Computed values

r2SCAN+SOC gives NaZnSeH (R$\bar{3}$m) (ε$_{biax}$ = +0.75% in the (11$\bar{2}$0) plane) an average volume per atom of 18.5 Å³/atom. PET-OMat-S (machine-learned potential) gives AlPS$_4$ (I$\bar{4}$) (ε$_{biax}$ = +0.5% in the (001) plane) an average volume per atom of 23.8 Å³/atom. In the lab, unstrained AlPS4 (P222) shows a volume of 23.99 Å³/atom (diffraction). SevenNet-0 (machine-learned potential) gives Ni$_3$In$_2$Bi (P$\bar{6}$m2) an average volume per atom of 18.4 Å³/atom. HSE06 predicts that RbK2Bi (Fm-3m) has an average volume per atom of 41.5 Å³/atom. PET-OMat-S (machine-learned potential) gives GaAl$_2$N$_3$ (P6$_3$mc) (under 16 GPa) an average volume per atom of 10.2 Å³/atom. Tersoff (force field) predicts that GeSi7 (P-4m2) (+4.5% biaxial strain in the (001) plane) has an average volume per atom of 21.2 Å³/atom. PET-OMAD-S (machine-learned potential) predicts that Al7As2Sb5 (R3m) has an average volume per atom of 27.3 Å³/atom. PBEsol+D3(BJ) gives Li$_2$HgSiSe$_2$Te$_2$ (Fmm2) an average volume per atom of 25.5 Å³/atom. LDA gives HgSn$_2$ZnSe$_4$ (C2/m) an average volume per atom of 22.7 Å³/atom. HSE06 predicts that PtIrGe$_2$ (Pmc2$_1$) has an average volume per atom of 15.8 Å³/atom. AM05+U gives Cu$_2$NiSiO$_4$ (P2/m) (+0.8% [001] uniaxial strain) an average volume per atom of 9.8 Å³/atom. r²SCAN predicts that Nb$_6$GePt (Pm$\bar{3}$) has an average volume per atom of 17.2 Å³/atom. PBEsol gives YAl$_2$Si$_2$ (C2/m) an average volume per atom of 17.7 Å³/atom. When YAl2Si2 (P-3m1) is measured, the volume is 20.06 Å³/atom (diffraction). PET-OMAD-S (machine-learned potential) predicts that RuPt$_2$ (P$\bar{3}$m1) has an average volume per atom of 14.4 Å³/atom. HSE06 predicts that Hf4V2CN (P-3m1) has an average volume per atom of 16.1 Å³/atom. SG4 predicts that CsRbLi2S2 (P4mm) has an average volume per atom of 24.2 Å³/atom.